Simulation summary

Sr3La4Cu7O21 (R3), neutral O vacancy, O-rich by r²SCAN => formation enthalpy 0.16 eV
lithium-doped ZnTe with a dopant concentration of 10^18.3 cm⁻³, annealed at 450 °C after growth at 1000 °C, an anion share of 0.75 and a hydrogen partial pressure of 10^0 bar by r2SCAN => log10 of the solubility limit in cm⁻³ 20.65, solute supersaturation Δμ -0.812 eV
crystal of GaP grown at anion share 0.7 and a temperature of 850 °C, with beryllium doping of 10^18.75 per cm³ by r2SCAN => base-10 logarithm of the hole concentration per cm³ 18.75, log10 of the compensating charge density in cm⁻³ 13.74, solute supersaturation Δμ -0.377 eV
Si dimer terminated by F on the left atom and H on the right at a strain of +2% by GGA-PBE => strain and steric energy 0.12 eV per dimer, ionisation energy 5.40 eV
hexagonal calcium nickel boride (CaNi4B) (#191) by r²SCAN => volume 12.2 A^3/atom [experiment: volume 12.68 Å³/atom (diffraction)]
tetragonal Th5Ge2S3(110) slab (#139) by GGA-PBE => electron work function 3.04 eV
cubic iridium silicide (Ir2Si) (#225) by GGA-PBE => formation energy per atom -0.47 eV per atom
rhombohedral MgCa2TeO6 (#148) by r2SCAN+U, scaled to measurement => r2SCAN+U-derived photon energy of Mn(II) emission 1.92 eV
BeAl2O4 (Pnma), start: r²SCAN by GW (G0W0 from r2SCAN) => calculated electronic band gap 9.98 eV [experiment: band gap 9.0 eV (single crystal, 300 K, estimate from VUV reflection and luminescence excitation spectra)]
orthorhombic terbium nickel arsenide (TbNi2As2) (#62), ISPIN = 1 by r²SCAN => volume 16.8 A^3/atom
tetragonal Re-Ir compound ReIr2(105) slab (#139) by GGA-PBE => electron work function 5.01 eV
orthorhombic lithium calcium iron phosphide (LiCaFe4P4) (#65) by r²SCAN => density ρ 4.76 g/cm3, signed distance to the hull of all other phases (positive above) 53 meV per atom, E_coh 4.18 eV per atom, D(EF) 0.39 per eV per atom